First-principles data

At the DFT (PBEsol) level, β-GaN (+1.5% axial strain in the [111] direction) shows a volume of 11.5 Å³ per atom. When unstrained GaN (P63mc) is measured, the volume is 11.52 Å³/atom (diffraction). At the PET-OMat-S (machine-learned potential) level, SnPb<sub>5</sub>Te<sub>6</sub> (P-31m) shows a volume of 35.6 Å³ per atom. At the WC level, Mo<sub>2</sub>BC (Amm2) shows a volume of 9.9 Å³ per atom. At the EAM (force field) level, ε-Fe (biaxially strained by +1.5% in the (11-20) plane) shows a volume of 12.4 Å³ per atom. As measured, unstrained Fe (Im-3m) has a volume of 11.76 Å³/atom (298 K, diffraction). At the rev-vdW-DF2 level, Si5GeSn4 (R3m) (at 4 GPa) shows a volume of 25.3 Å³ per atom. At the HSE06 hybrid DFT level, RbK₃N₄F₂ (Cm) shows a volume of 19.7 Å³ per atom. At the r2SCAN meta-GGA level, Ba<sub>3</sub>CaS<sub>4</sub> (P4/mmm) shows a volume of 31.0 Å³ per atom. According to r2SCAN+SOC, Y<sub>6</sub>Ru<sub>4</sub>AgAu (I4/mmm) has a volume of 20.8 Å³ per atom. At the HSE06 hybrid DFT level, Fe<sub>4</sub>Ir (I4/m) (+2% axial strain in the [110] direction) shows a volume of 13.0 Å³ per atom. At the vdW-DF3-opt2 level, YZr<sub>2</sub>N<sub>3</sub> (P-3m1) shows a volume of 12.7 Å³ per atom. At the PET-OMat-S (machine-learned potential) level, Hf<sub>2</sub>ZrN (Immm) shows a volume of 17.7 Å³ per atom. At the DFT-LDA level, LaAg2Al2 (I4/mmm) (+3% uniaxial strain along [110]) shows a volume of 20.5 Å³ per atom. At the PET-MAD-S 1.6 (machine-learned potential) level, Cd4S3Se (I4/mmm) shows a volume of 20.9 Å³ per atom. According to r2SCAN+rVV10, PtCu3Al4 (P4/mmm) has a volume of 13.3 Å³ per atom. At the HSE06 hybrid DFT level, Pd<sub>8</sub>Ga (I4/mmm) shows a volume of 14.8 Å³ per atom. At the SevenNet-l3i5 (machine-learned potential) level, Au<sub>5</sub>Pd (R32) shows a volume of 17.7 Å³ per atom.